DFT results

Compound; Space group; Case; measured; Method; Remark; Result
Mg3Ga2Si3N8; No. 81; neutral Ga vacancy defect (VGa) (site 1 of 2), 32-atom host supercell; -; r²SCAN; -; "average outward breathing displacement of the defect's nearest neighbours 0.196 Å; largest atomic shift in the host crystal 0.199 Å"
rhombohedral BiFeO3; R3c; Te substituting for Bi, 1 in 6; -; PBEsol; -; energy of substitution 1.59 eV
cotunnite lead chloride(001); No. 62; thickness t = 10.0 Å; -; TPSS; -; IP 7.17 eV
Hf3Zr2S5Se5; No. 8; -; -; rev-vdW-DF2; -; hole effective mass (harmonic mean over directions) 0.272 m_e
Rb4KH5; No. 166; neutral interstitial K (K_{i}), 40-atom host supercell; -; HSE06; -; "computed largest spacing between adjacent energy levels near the Fermi level 3.845 eV; computed E_LUMO − E_HOMO 0.000 eV"
La6Ru2Zn; C2/m; Ga substituting for Zn, 1 in 4; -; r²SCAN+D3(BJ)-ATM; doubtful: it includes the strain energy of another functional's geometry; energy of substitution -0.64 eV
K3BAs2; C2/c; (110) surface, 6.3 Å film; -; r²SCAN+D3(BJ)-ATM+SOC; -; IP 3.02 eV
Hf10Ga6N(11-20); No. 162; thickness t = 7.9 Å; -; r²SCAN; -; "average nearest-neighbor distance 2.528 Å; film thickness measured between the outermost atomic centers 6.973 Å; minimum nearest-neighbour distance 2.219 Å"
Sc4RuRh2Sn; No. 166; neutral Sn on the Sc site (SnSc) (14-fold site), 32-atom host supercell; -; r²SCAN+SOC; -; electronic density of states near the Fermi level (within about 0.4 eV) 0.455 states/eV per atom
TiPtNiZn; No. 119; neutral Pt vacancy defect (VPt), 32-atom supercell, elemental reference states; -; HSE06; doubtful: it includes the strain energy of another functional's geometry; formation energy E_f 3.67 eV
In3Al2NP4(010); No. 8; thickness t = 3.9 Å; -; HSE12+SOC; -; computed E_gap 3.19 eV
W2Mo3AlN6; P3m1; neutral Mo vacancy (site 3 of 3), 48-atom cell, from the pure elements; -; r²SCAN+SOC; -; formation energy E_f 2.03 eV
CaZn2Sn2(100); No. 139; thickness t = 9.0 Å; -; WC; -; computed E_gap 0.00 eV
Hf2ZrSnS8; No. 6; ultrathin sheet, 2 layers thick; -; TM; -; electron affinity 5.61 eV
TaMoS4; No. 51; ultrathin sheet, 1 monolayer; -; vdW-DF-cx; -; electronic density of states near the Fermi level (within about 0.2 eV) 0.459 states/eV per atom
BaPdNiO4; No. 74; -; -; PBEsol; doubtful: the moment doesn't fit the electron count, so bands are partly filled on this k-mesh; largest atomic spin magnetic moment 1.423 μ_B
CaNi4Au8; No. 12; Cu incorporated on the Au sublattice (CuAu) (14-fold site), 1/16 substitution; -; r²SCAN; -; energy of substitution 0.29 eV
Rb2Ag2CdHgSe4; No. 21; -; -; LDA; doubtful: it includes the strain energy of another functional's geometry; E_f -0.54 eV atom⁻¹
Rb2CaH4; No. 139; -; volume 21.57 Å³/atom (diffraction); HSE06; -; volume 21.4 Å^3/atom
Ca4H7F; No. 215; -; -; PBEsol+D3; -; bulk elastic modulus 50 GPa
SrLa2ZrO6; No. 146; -; -; r²SCAN; -; E_f -3.57 eV atom⁻¹
NaMg2InSe4(100); No. 121; thickness t = 6.2 Å; -; r²SCAN; -; IP 5.62 eV
TiMoSe3Te; No. 156; neutral Te on the Se site (TeSe) (site 3 of 3), 24-atom host supercell; -; r²SCAN; -; electronic density of states near the Fermi level (within about 0.4 eV) 0.333 states/eV per atom
FeB-type TiSi; Pnma; (110) surface, 4.7 Å film; -; PBEsol; -; E_surf 2.05 J/m^2
CrAl5; C2/c; Ga substituting for Al (next to 9 Al and 3 Cr), 1 in 30; -; PBEsol; -; electronic density of states near the Fermi level (within about 0.4 eV) 0.370 states/eV per atom
BeZn3Te2S2; No. 35; -; -; HSE06; -; formation energy referenced to the P-43m phases of BeZn3Te4 and BeZn3S4 72.51 meV atom⁻¹
Ag2Cu3In; No. 8; -; -; r²SCAN; doubtful: it relaxed to a cell whose proportions differ from the given one's by over 8%; bulk elastic modulus 113 GPa
La2Cu6P3(10-10); No. 189; thickness t = 12.4 Å; -; r²SCAN; -; "average nearest-neighbor distance 2.445 Å; film thickness measured between the outermost atomic centers 10.69 Å; minimum nearest-neighbour distance 2.260 Å"
InAg8Te6; No. 1; dopants close together; -; HISS; -; electronic density of states near the Fermi level (within about 0.4 eV) 0.211 states/eV per atom
Fe2Co3; -; (0001) slab, parent-cubic {111} orientation, with a thickness of about 10 Å; -; LDA; not the ground state; magnetic moment per atom 1.76 μB/atom
1T-niobium ditelluride; No. 164; -; -; MVS; -; "electronic density of states near the Fermi level (within about 0.2 eV) 0.606 states/eV per atom; mean Fermi speed 4.686 10⁵ m/s"
Al2PSb; R-3m; -; -; PBEsol; -; volume 19.3 Å^3/atom